Simulation summary

crystal, symmetry, system, theory, result, experiment
Rh2NbSb, I4/mmm, -, r2SCAN, shear modulus 53 GPa; Young's modulus 146 GPa, -
PbMnF6, R-3m, -, r²SCAN+U, formation energy -2.42 eV/atom, -
Ba3AlO4Cl, I4/mcm, -, r2SCAN, volume 18.9 Å³/atom, -
Li4Ca3F10, Immm, -, r2SCAN, volume 11.2 Å³/atom, -
LiLuMo2O8, P2, -, r2SCAN, density 5.81 g/cm³; energy above competing phases 30 meV/atom; cohesive energy 5.89 eV/atom, -
Pd7Se2, P21/c, -, PBE, volume 16.1 Å³/atom, volume 15.45 Å³/atom (diffraction)
CsAgCd3Te4, Cm, no spin, r²SCAN+rVV10, density 5.67 g/cm³; cohesive energy 2.57 eV/atom, -
Zn2MnPI3, Pmm2, -, r2SCAN, density 4.60 g/cm³; energy above competing phases 64 meV/atom; cohesive energy 2.46 eV/atom, -
Zr3Ti2Sb3S, P63/mcm, -, r2SCAN, density 7.18 g/cm³; energy above competing phases 15 meV/atom; cohesive energy 5.07 eV/atom; states at Fermi level 0.63 per eV per atom, -
ordered Zr1.5Ti0.5Ni, Fmm2, -, r2SCAN, density 6.96 g/cm³; energy above competing phases 33 meV/atom; cohesive energy 5.45 eV/atom; states at Fermi level 0.89 per eV per atom, -
rubidium silicofluoride (Rb2SiF6), Fm-3m, -, r2SCAN, density 3.51 g/cm³; energy above competing phases -85 meV/atom; cohesive energy 4.69 eV/atom, density 3.332 g/cm³
Mg7Al2O10, P2/m, -, r²SCANh, magnetic moment 0.00 μB/atom, -
CsZn4P3, P4/mmm, -, DD-RSH-CAM with spin-orbit coupling, computed band gap 1.22 eV, -
LuGeSbO6, P312, -, HSE06, volume 11.8 Å³/atom, -
sodium metathioantimonite (NaSbS2), Fd-3m, -, r2SCAN, volume 22.7 Å³/atom, NaSbS2 (P-1): volume 23.95 Å³/atom (diffraction)
HgMn4Te4, I4/mmm, -, r2SCAN, magnetic moment 0.00 μB/atom, -